DFT results

Task: estimate the vdW-DF2 result for Ni$_3$Pt$_5$ (space group P4/mmm) (ferromagnetic configuration).
Answer: net moment 0.4 μB per atom

Q: What does DFT (PBEsol) give for CdMgTe$_6$Zn$_4$ (space group P3m1)?
A: The energy of formation is -0.4 eV per atom.

Q: What does hybrid DFT (HSE06) give for C$_4$HfSiZr$_2$ (space group P3m1) (at p = 5 GPa)?
A: The change in volume is -2.875 %.

Task: estimate the HSE06+D3 result for As$_2$S$_3$ (space group P$\bar{1}$) ((001) biaxial strain, ε = -1%).
Answer: longest distance from As to its first shell of neighbours 2.262 Å

Task: estimate the BLYP result for LuHf2NbO8 (space group I-4m2).
Answer: hole mass (harmonic mean over directions) 3.522 m_e

Q: What does DFT (r2SCAN) give for Hg$_3$Se$_2$Te$_2$Zn (space group R3m)?
A: The energy of formation is -0.3 eV per atom.

Q: What does M06-SX give for Bi$_3$CsMg$_4$ (space group P4/mmm)?
A: The calculated band gap is 1.0 eV.

Q: What does rev-vdW-DF2 give for Sb$_4$Te$_3$ (space group R$\bar{3}$m)?
A: The volume is 32 Å³ per atom.
When it is measured, the volume is 31.50 Å³/atom (293 K, diffraction).

Q: What does DFT (PBEsol) give for In4Al2Sb3As3 (space group P-4m2) (+1.2% biaxial strain in the (001) plane)?
A: The energy relative to the unstrained cell is 1.861 meV/atom and the mean in-plane stress, positive in tension is 0.839 GPa.

Q: What does HSE12 give for AlN (space group Fm$\bar{3}$m) (-2% uniaxial strain parallel to [110])?
A: The volume is 8 Å³ per atom.
When unstrained AlN (P63mc) is measured, the volume is 10.43 Å³/atom (diffraction).

Task: estimate the TPSSh result for Ag$_2$RbSe$_2$Tl (space group P$\bar{3}$m1).
Answer: calculated smallest direct gap 0.760 eV

Task: estimate the rev-vdW-DF2 result for Hf3Pd2Pb3 (space group P-62m) (remark: doubtful: it includes the strain energy of another functional's geometry).
Answer: energy of formation -0.3 eV per atom